Calculated properties

CsGaTe2 (space group Ama2)
functional: LDA
calculated smallest direct gap: 1.475 eV

ordered GaP0.75Sb0.25 (space group I-42m)
functional: GLLB-SC
calculated smallest direct gap: 1.615 eV

C8H20Cu2I2N4S4 (space group P-1), at 0.5 GPa
functional: DD-RSH-CAM
calculated smallest direct gap: 4.730 eV

PbZnTe2 (space group R3m), +1% biaxial strain in the (0001) plane
functional: HSE06+D3
calculated smallest direct gap: 1.192 eV
energy relative to the unstrained cell: 1.367 meV/atom
mean in-plane stress, positive in tension: 0.638 GPa

Ca2BiSbO6 (space group R-3)
functional: HSE06
calculated smallest direct gap: 4.198 eV
median energy of the optical transitions: 8.860 eV

Cs2CuAuCl2Br4 (space group I4/mmm), -2% uniaxial strain along [100]
functional: HSE06
calculated smallest direct gap: 1.300 eV
energy relative to the unstrained cell: 0.516 meV/atom
uniaxial stress, positive in tension: -0.239 GPa

CBr3F (space group Pnma), at 3 GPa
functional: DD-RSH-CAM
calculated smallest direct gap: 6.062 eV

Mg2GeO4 (space group I-42d)
functional: optB88-vdW
calculated smallest direct gap: 3.355 eV
experiment: Mg2GeO4 (spinel, Fd-3m): optical gap 5.1 eV (film, spectroscopic ellipsometry)

MgC4O4 (space group I41/amd)
functional: HSE06
calculated smallest direct gap: 5.335 eV

Ca2ZrO4 (space group I4/mmm)
functional: PBEsol
calculated smallest direct gap: 3.330 eV

YGaN2 (space group P-3m1)
functional: MS2
calculated smallest direct gap: 0.845 eV

Li2SrGeSe4 (space group I-42m), at 2 GPa
functional: HSE06
calculated smallest direct gap: 2.202 eV
median energy of the optical transitions: 6.695 eV

higher manganese silicide Mn4Si7, +0.8% uniaxial strain along [001]
functional: HSE06
calculated smallest direct gap: 1.474 eV
experiment: Mn4Si7 (P-4c2): smallest direct gap 0.9 eV (film, optical absorption)

Bi3PTe6 (space group R3m)
functional: rev-vdW-DF2
remark: doubtful: the gap is so narrow that the bands may be crossed or inverted
calculated smallest direct gap: 0.114 eV

Pb3Zn5S8 (space group P3m1)
functional: HSE06
calculated smallest direct gap: 1.084 eV

TiRuAl2 (space group F-43m), +2.25% biaxial strain in the (111) plane
functional: HSE06
calculated smallest direct gap: 0.788 eV
hole mass (harmonic mean over directions): 0.528 m_e
energy relative to the unstrained cell: 15.77 meV/atom
mean in-plane stress, positive in tension: 8.095 GPa